trigonal Al$_3$P$_2$As (space group P3m1) | PBEsol | elastic modulus C$_{13}$ 43.67 GPa | elastic modulus C$_{33}$ 157.7 GPa | elastic modulus C$_{44}$ 38.36 GPa | Poisson's ratio (Hill) 0.273 | hardness (Vickers, empirical estimate) 6.589 GPa | speed of sound (longitudinal, polycrystalline) 7.024 km/s
MgZn3Se2Te2 (space group P3m1), +2.4% biaxial strain in the (0001) plane | PBEsol | lattice parameter a 4.280 Å | lattice constant c 27.23 Å | ρ 4.871 g/cm^3 | average nearest-neighbor distance ⟨d$_{NN}$⟩ 2.545 Å | shortest center-to-vertex distance in the Te coordination polyhedron 2.626 Å | longest Te bond length in the first coordination shell 2.793 Å
orthorhombic Ni$_2$InSb (space group Pmn2$_1$), +1.5% uniaxial strain along [010], other dimensions held | PBE | density of states within about 0.2 eV of the Fermi energy 0.400 states/eV per atom
wurtzite SiGe (space group P6$_3$mc), +2.4% biaxial strain in the (10-10) plane | PBE | volume per atom 23 Å³ per atom
L10 PdMn (space group P4/mmm) | PBEsol (remark: not the ground state) | volume per atom 14 Å³ per atom [experimental value: volume = 14.84 Å³/atom (diffraction)]
tetragonal WSi2 (space group I4/mmm), +2.4% uniaxial strain along [110], other dimensions held | PET-OMAD-S (machine-learned potential) | E$_{strained}$ − E$_{unstrained}$ 10.02 meV/atom | axial stress under uniaxial loading (tensile positive) 9.720 GPa
LiAgSbNi3O8 (space group R3m) | PET-OMat-S (machine-learned potential) | elastic modulus C$_{44}$ 33.86 GPa
Sr2HfTiO6 (space group Amm2) | MACE-MPA-0 (machine-learned potential) (remark: without LO-TO splitting) | maximum zone-center phonon frequency (no LO-TO splitting) 778 cm^-1
monoclinic GeSiO$_4$ (space group Cc) | PBE (remark: doubtful) | lattice parameter b 10.45 Å | average nearest-neighbor distance ⟨d$_{NN}$⟩ 1.671 Å
orthorhombic Fe$_2$CoPt$_3$Ni$_2$ (space group Cmmm) | r2SCAN | density of states within about 0.2 eV of the Fermi energy 0.399 states/eV per atom | degree of spin polarisation around E$_F$ -35.17 % | largest single-site spin moment (m$_{max}$) 3.293 μ_B
beta-Ti3Au (space group Pm-3n), +2% biaxial strain in the (001) plane | revTPSS | calculated VBM–CBM gap 0.0 eV [experimental value: unstrained Ti3Au (A15, Pm-3n): band gap = 0 eV (a metal, no gap)]
orthorhombic Pb$_3$HfNb$_2$O$_9$ (space group Cmmm) | PBE | volume per atom 14 Å³ per atom
InAl3O6 (space group R-3), R-3 order with 50% unlike pairs | LDA (remark: doubtful: it includes the strain energy of another functional's geometry) | formation energy per atom -3.1 eV per atom
tetragonal Fe$_3$MnPtNi (space group P4mm) | PBEsol (remark: doubtful) | density of states within about 0.2 eV of the Fermi energy 0.883 states/eV per atom | degree of spin polarisation around E$_F$ -2.67 % | largest single-site spin moment (m$_{max}$) 2.625 μ_B
tetragonal LaPdBiSb (space group P4/nmm), on the lattice of LaAgBiSb | MACE-MPA-0 (machine-learned potential) (remark: without LO-TO splitting) | maximum zone-center phonon frequency (no LO-TO splitting) 127 cm^-1
Nb2Ti3N5 (space group I4/mmm), +3% uniaxial strain along [100], other dimensions held | r2SCAN | average nearest-neighbor distance ⟨d$_{NN}$⟩ 2.136 Å | shortest center-to-vertex distance in the N coordination polyhedron 2.084 Å | longest N bond length in the first coordination shell 2.192 Å
NaCl | r2SCAN | m.p. 1027 K [experimental value: melting point = 808 °C (rock-salt)]
rhombohedral Sc$_2$BiAlO$_6$ (space group R3), +1% uniaxial strain along [0001] | SevenNet-0 (machine-learned potential) | E$_{strained}$ − E$_{unstrained}$ 0.556 meV/atom | axial stress under uniaxial loading (tensile positive) 1.463 GPa
trigonal Pb$_2$MgSe$_2$Te (space group P$\bar{3}$m1), +2.4% uniaxial strain along [0001] | vdW-DF-C09 | lowest optical phonon frequency at Γ (imaginary shown as negative) 53.40 cm^-1
alpha-TeO2 (space group P41212), -3.6% uniaxial strain along [110], other dimensions held | PBEsol (remark: doubtful) | hole eff. mass (directional harmonic avg.) 1.779 m₀
Ir2Ni2SiGe3 (space group Pm), +1% biaxial strain in the (001) plane | PBE | density of states within about 0.2 eV of the Fermi energy 0.315 states/eV per atom
monoclinic HfTi$_3$N$_4$ (space group C2/m), +3% biaxial strain in the (001) plane | PBE | volume per atom 11 Å³ per atom
tetragonal CuAgCl$_2$ (space group P$\bar{4}$m2), at 2 GPa | PBE | calculated direct gap E$_g$,dir 0.411 eV
trigonal MgCdS$_2$ (space group P3m1), +4.5% uniaxial strain along [11-20] | PET-OMat-S (machine-learned potential) | volume per atom 25 Å³ per atom
tetragonal Pb$_2$TaSnO$_6$ (space group P4/mmm) | PBE | formation energy per atom -1.7 eV per atom
ZnAg3 (space group P63/mmc) | r2SCAN | volume per atom 16 Å³ per atom
CoAl2 (space group P-3m1), at 8 GPa | MACE-MPA-0 (machine-learned potential) | volume per atom 13 Å³ per atom
monoclinic ScGaAl$_2$N$_4$ (space group Pm), +3.6% shear strain between [001] and [010] | PBE (remark: doubtful) | hole eff. mass (directional harmonic avg.) 2.012 m₀
trigonal SrMg$_2$N$_2$ (space group P$\bar{3}$m1) | PBEsol | ε$_∞$ (isotropic average) 6.217 | polarization-averaged long-wavelength refractive index 2.493
tetragonal Mg$_2$CdZnSe$_4$ (space group P4/mmm), -2.25% biaxial strain in the (110) plane | r2SCAN | perpendicular strain ε$_⊥$ along the (110) normal 1.624 %
hexagonal ZnTe (space group P6$_3$mc) | Stillinger-Weber (force field) | volume per atom 28 Å³ per atom [experimental value: ZnTe (F-43m): volume = 28.22 Å³/atom (diffraction)]
face-centered cubic Ru | LDA (VWN) | density of states within about 0.2 eV of the Fermi energy 1.099 states/eV per atom | average band velocity magnitude at E$_F$ 6.702 10⁵ m/s